First-principles data

When Mn₂CoAl [F4̄3m] is calculated with r²SCAN, the theoretical density is 6.54 g/cm³, the formation energy ΔEcp relative to the most competing phases is 29 meV/atom, the cohesion energy is 3.98 eV atom⁻¹ and the electronic density of states at the Fermi level N(EF) is 0.22 per eV per atom. When Ba₈Ca₇CdMo₈F₅₆ [P1] is calculated with r²SCAN+U (remark: the magnetic order is undecided), the highest magnetic moment on any atom is 1.73 μ_B, the magnetic polarization J is 0.23 T and the energy advantage of parallel spin alignment over the best alternative arrangement is 0.0 meV per magnetic atom. When GeAs₄Te₇ [P3̄m1] is calculated with an optimally tuned hybrid (PBE-based), the tuned amount of Fock exchange in the short range is 19.3 % and the spread Ω of the Wannier function used in the optimal tuning is 7.21 Å². We ran HSE06+D3 on PrSc₁₅In₁₆S₄₈ [P1] and found that its V/N is 22.6 Å³/atom. We ran r²SCAN on an interstitial F atom (Fᵢ) in HfZr₃N [Pmn2₁] and found that its Eb of one added F atom is 4.21 eV, its relaxation volume of one F interstitial is 4.0 Å3 and its M_tot(host cell + one F atom) − M_tot(host cell) is 0.00 μ_B. We ran r²SCAN on LaTa₃O₉(010) [Pnma] and found that its surface energy is 1.27 J m-2. When HoGaO₃ [Pnma] is calculated with an optimally tuned hybrid (PBE-based) (remark: 4f levels left out), the calculated difference between the minimum direct gap and the fundamental gap with the optimally tuned hybrid functional is 0.00 eV, the tuned amount of Fock exchange in the short range is 26.4 % and the spread Ω of the Wannier function used in the optimal tuning is 1.18 Å². When a neutral O vacancy in AlTaO4 [Cmmm] is calculated with r²SCAN, the change in net spin moment caused by a single vacancy is 0.85 μ_B. When a neutral Se vacancy in Tl2SiSe3 [P-1] (Se-rich) is calculated with r²SCAN, the defect formation enthalpy ΔHf is 1.95 eV. We ran r²SCAN on a (001)-oriented surface of calcium orthogermanate (Ca₂GeO₄) [Pbam] and found that its surface energy is 0.80 J m-2. We ran r²SCAN on interstitial Cl in Sc3C4 [P4/mnc] (remark: with one C atom pushed out of its site, with the framework broken) and found that its Eb of one added Cl atom is 0.49 eV. When Cs6MgTe4 [P63mc] is calculated with DD-RSH-CAM with spin-orbit coupling, the calculated Eg is 3.26 eV. We ran r²SCAN on MgSb₄Te₇ [P3̄m1] and found that its theoretical density is 5.89 g/cm³, its formation energy ΔEcp relative to the most competing phases is 10 meV/atom and its cohesion energy is 2.59 eV atom⁻¹. We ran r²SCAN on the (10-11) surface of Y2Ti2Co15 [R-3m] and found that its surface energy is 2.05 J m-2. When Pt₃Sb(110) [I4/mmm] is calculated with r²SCAN, the work function is 4.61 eV. When Ti4SiN2 [Cmcm] is calculated with r²SCAN, the V/N is 12.1 Å³/atom. We ran r²SCAN+rVV10 on Ga3AlSb4 [P-43m] and found that its ΔHf is -0.21 eV atom⁻¹. We ran r²SCAN+rVV10 on KLaSiSe₄ [P2₁] and found that its theoretical density is 4.31 g/cm³, its formation energy ΔEcp relative to the most competing phases is -43 meV/atom and its cohesion energy is 4.47 eV atom⁻¹. When CoNb₃S₆ [P6₃22] is calculated with r²SCAN, the compression modulus is 86 GPa. When spinel Y2CdSe4 [Fd-3m] is calculated with r²SCAN, the compression modulus is 57 GPa. We ran DD-RSH-CAM with spin-orbit coupling on InB₃O₆ [C2] and found that its calculated DD-RSH-CAM direct–fundamental gap difference Eg,dir − Eg is 0.35 eV. We ran r²SCAN+U on Ba₂₄AlV₇O₄₀ [I4̄m2] and found that its V/N is 17.4 Å³/atom. We ran HSE06 on ordered Mg₀.₂₅Zn₀.₇₅S [P4̄3m] and found that its calculated minimum direct band gap is 3.51 eV, its theoretical density is 3.51 g/cm³ and its formation energy ΔEcp relative to the most competing phases is 14 meV/atom. In experiments on Mg0.25Zn0.75S (alloy, P63mc), the band gap is 3.95 eV (film, 300 K, optical transmission). When SbSiTe₃ [R3̄] is calculated with r²SCAN+rVV10, the calculated Eg is 0.71 eV. Measurements on it find a band gap of 0.6 eV (powder, optical absorption edge).